DFT results

CdAs<sub>2</sub> (I4<sub>1</sub>22, #98); r2SCAN; volume 25 Å³/atom
Ba<sub>2</sub>AlTaO<sub>6</sub> (Fm-3m, #225), Hf<sub>Al</sub>, 1 in 4; HSE06+D3(BJ) (remark: doubtful); net spin moment of the cell 0.500 μB; largest spin moment on one atom 0.050 μB
theta-Al<sub>2</sub>O<sub>3</sub>, neutral V<sub>Al</sub> (6-fold site), 30-atom cell; PBEsol; mean outward shift of the defect site's first shell of neighbours 0.203 Å; largest shift of a host atom 0.359 Å
PbGe2Si3C6 (P31m); GFN1-xTB (tight binding); bulk modulus 175 GPa
HgZnSSe (P3m1), (11-20) surface, 8.0 Å film; PBEsol; ionization energy 5.7 eV
TiNiSi<sub>2</sub> (Pmn2<sub>1</sub>, #31), (100) facet, 5.7 Å film; PBEsol; density of states within about 0.2 eV of the Fermi level 0.719 states/eV per atom
o-HfO<sub>2</sub> (Pca2<sub>1</sub>, #29), (010) facet, 10.1 Å film; LDA (remark: doubtful: it includes the strain energy of another functional's geometry); surface energy 2.3 J/m2
GeIn<sub>2</sub>Te<sub>4</sub> (R3m, #160), sheet, 2 layers; LDA (remark: doubtful); work function 5.3 eV
In5GaTe2Se4, sheet; PET-OMat-S (machine-learned potential); energy of mixing from In5GaSe6 and In5GaTe6 as such sheets 8.763 meV/atom
Fe3Ag (Pm-3m), neutral Ag vacancy, 32-atom cell, Fe-rich; PBEsol; formation energy 3.1 eV
HfTiN (Cmmm, #65); r2SCAN+SOC; density of states within about 0.4 eV of the Fermi level 0.432 states/eV per atom
PbSnO<sub>2</sub> (P4mm, #99), sheet, 2 layers; HSE06@PBE (remark: doubtful); ionization energy 3.7 eV
ordered AcOBr<sub>0.5</sub>Cl<sub>0.5</sub> (P4mm, #99), I<sub>Cl</sub>, 1 in 4; r2SCAN; substitution energy 1.4 eV
tetradymite-type Sb2SeTe2 (R-3m), sheet, 1 layer; PBE+D3(BJ); ionization energy 4.9 eV
Ni (Fm-3m, #225); PET-OMat-S (machine-learned potential); shear modulus (Hill average) 93.11 GPa; Young's modulus (Hill average) 242.8 GPa; elastic constant C11 283.6 GPa; elastic constant C12 168.2 GPa; elastic constant C44 128.3 GPa; Poisson's ratio (Hill average) 0.304; vs observed: shear modulus 75 GPa (fcc), Young's modulus 210 GPa (298 K), C11 246.5 GPa (fcc), C12 150.8 GPa (0 K), C44 125 GPa (single crystal, 300 K), Poisson's ratio 0.31 (fcc, 298 K)
Ti2Te2P, B substituting for P in a sheet, 14.3% B; LDA; density of states within about 0.4 eV of the Fermi level 0.503 states/eV per atom
CoCu (P-3m1, #164), (10-10) facet, 8.6 Å film; PBE (remark: doubtful: it includes the strain energy of another functional's geometry); surface energy 2.3 J/m2
ZnCl2 (P42/nmc), sheet, 5 layers; PBE+D3; ionization energy 7.7 eV
Hg3SeTe2 (P3m1); Stillinger-Weber (force field); volume 32 Å³/atom
fcc Ru, (111) facet, 10.9 Å film; revPBE (remark: doubtful: it includes the strain energy of another functional's geometry); surface energy 2.2 J/m2
La<sub>3</sub>Sc (Pm-3m, #221); LDA; density of states within about 0.4 eV of the Fermi level 1.362 states/eV per atom; highest zone-centre vibration of the computed cell 151.2 cm⁻¹
IrNi<sub>2</sub>Cu (Pmmm, #47), (110) facet, 4.2 Å film; PW91; density of states within about 0.2 eV of the Fermi level 1.949 states/eV per atom
Pb2SnSSe2 (P3m1); LAK; mean electron effective mass 0.18 m_e
Rb<sub>4</sub>MoSe<sub>3</sub>S (R3m, #160); PET-OMat-S (machine-learned potential); bulk modulus 12 GPa
rutile GeO<sub>2</sub>; LDA; volume 9 Å³/atom; vs observed: volume 9.26 Å³/atom (diffraction)
B6N3AsP2 (P31m); LDA; density 3.818 g/cm³; mean distance to the nearest neighbour 1.689 Å; lattice constant a 5.009 Å; lattice constant c 4.879 Å; mean distance from P to its 4 nearest neighbours 1.870 Å; mean distance from As to its 4 nearest neighbours 1.951 Å
CoPd (R-3m, #166), (11-20) facet, 5.4 Å film; PBE; mean distance to the nearest neighbour 2.469 Å; distance between the film's outermost nuclei 4.131 Å; shortest distance between two atoms 2.374 Å
ordered AsSbSe<sub>1.25</sub>S<sub>0.25</sub>Te<sub>1.5</sub> (P-1, #2); PBE+D3(BJ); volume 27 Å³/atom
GeSi2N4 (Cc), neutral Si vacancy (site 1 of 2), 28-atom cell, from the pure elements; PBE+D3 (remark: doubtful: it includes the strain energy of another functional's geometry); formation energy 9.6 eV
ordered In<sub>0.75</sub>Ga<sub>0.25</sub>Se<sub>0.5</sub>S<sub>0.5</sub> (R3m, #160), Cl<sub>Se</sub> (next to 3 In), 1 in 8; LDA (remark: doubtful: the moment doesn't fit the electron count, so bands are partly filled on this k-mesh); net spin moment of the cell 0.649 μB; largest spin moment on one atom 0.104 μB
GaAs (Cmc2<sub>1</sub>, #36), Sn<sub>Ga</sub>, under +1% of biaxial strain in the (10-10) plane, 1 in 16; WC; theoretical gap between filled and empty levels 0.000 eV
Bi7Sb (C2/m), close pair; LDA (remark: doubtful: it includes the strain energy of another functional's geometry); interaction energy of the pair (negative for attraction) 0.006 eV